crystal & space group & case & functional & computed band gap [eV] & measured \\
\hline
orthorhombic Ca3SiO & No. 62 & - & HSE06 hybrid DFT & 0.61 & band gap 0.87 eV (powder, diffuse reflectance) \\
moganite (silicon(IV) oxide) & No. 15 & - & r2SCAN+rVV10 & 6.64 & SiO2 (amorphous, fused silica): band gap 9.0 eV (298 K) \\
hexagonal SrBe3O4 & No. 190 & - & r2SCANh & 5.48 & - \\
tetragonal InAsS4 & No. 82 & - & HSE06 hybrid DFT & 2.93 & - \\
wurtzite aluminium nitride & No. 186 & start: r²SCAN & GW (G₀W₀@r2SCAN) & 6.37 & band gap 6.2 eV (wurtzite, 298 K) \\
orthorhombic ZnAl2GeN4 & No. 31 & - & r2SCAN+D4 & 3.59 & - \\
half-Heusler LiAlSi & - & - & HSE06 hybrid DFT & 0.95 & - \\
orthorhombic sodium ozonide (NaO3) & No. 44 & - & HSE06 hybrid DFT & 3.33 & - \\